DFT results

Crystal, Space group, System, Functional, Remark, Result, measured
cobalt nickel silicide (Co4NiSi10), "P-1, No. 2", -, GGA-PBE, -, electronic DOS in a window of about ±0.4 eV centered on the Fermi energy 0.292 states/eV per atom, -
palladium cadmium arsenide (Pd5CdAs), "P4/mmm, No. 123", "neutral Pd_As, 28 atoms per supercell", r2SCAN meta-GGA, -, electronic DOS in a window of about ±0.4 eV centered on the Fermi energy 0.567 states/eV per atom, -
NbWSe3Te, P3m1, "neutral Se vacancy (site 2 of 3), 24-atom cell", PBE+D3(BJ), doubtful, electronic DOS in a window of about ±0.4 eV centered on the Fermi energy 0.346 states/eV per atom, -
ZrWAlC, P-6m2, "neutral N interstitial, 32-atom cell", GGA-PBEsol, -, electronic DOS in a window of about ±0.4 eV centered on the Fermi energy 0.487 states/eV per atom, -
intermetallic Ni2FePt, "P4/mmm, No. 123", -, GGA-PBEsol, -, electronic DOS in a window of about ±0.4 eV centered on the Fermi energy 0.909 states/eV per atom; DOS spin polarization near E_F -48.57 %; maximum local spin moment 2.989 μ_B; mixing enthalpy with respect to P4/mmm NiFe and P4/mmm NiPt -80.91 meV atom⁻¹, -
calcium cobalt phosphide (CaCo2P2), "I4/mmm, No. 139", -, DFT-LDA, -, electronic DOS in a window of about ±0.4 eV centered on the Fermi energy 0.693 states/eV per atom; DOS spin polarization near E_F 1.42 %; maximum local spin moment 0.509 μ_B, "ordered moment = 0.32 μB (collapsed tetragonal, powder, for Co, neutron diffraction)"
chromium platinum selenide (CrPtSe4), "P-3m1, No. 164", "Sb_Se (next to 3 Cr), substituted fraction x = 1/16", rev-vdW-DF2, -, electronic DOS in a window of about ±0.4 eV centered on the Fermi energy 0.317 states/eV per atom; DOS spin polarization near E_F 28.07 %; M_tot per cell 9.594 μ_B; maximum local spin moment 2.811 μ_B, -
titanium molybdenum selenide (TiMoSe4), -, free-standing 2D crystal, DFT-LDA, -, electronic DOS in a window of about ±0.4 eV centered on the Fermi energy 0.618 states/eV per atom, -
WGeSi, "Fmm2, No. 42", "neutral V_Ge (next to 2 Ge, 3 Si and 5 W), 27 atoms per supercell", GGA-PBE, -, electronic DOS in a window of about ±0.4 eV centered on the Fermi energy 0.353 states/eV per atom, -
iridium platinum nickel silicide (Ir2PtNiSi4), "Pm, No. 6", "Al_Si (site 2 of 4), substituted fraction x = 1/16", PBE+rVV10L, -, electronic DOS in a window of about ±0.4 eV centered on the Fermi energy 0.260 states/eV per atom, -
barium copper mercury sulfide (Ba2CuHgS4), "P4/mmm, No. 123", -, DFT-LDA, doubtful, electronic DOS in a window of about ±0.4 eV centered on the Fermi energy 0.117 states/eV per atom, -
TaSiC2, "P3m1, No. 156", "N_C (site 4 of 6), substituted fraction x = 1/18", GGA-PBE, -, electronic DOS in a window of about ±0.4 eV centered on the Fermi energy 0.395 states/eV per atom, -